Bi3Se4 (space group R-3m); rVV10; cell volume per atom 30.2 Å³ per atom; vs lab value: volume = 29.67 Å³/atom (diffraction)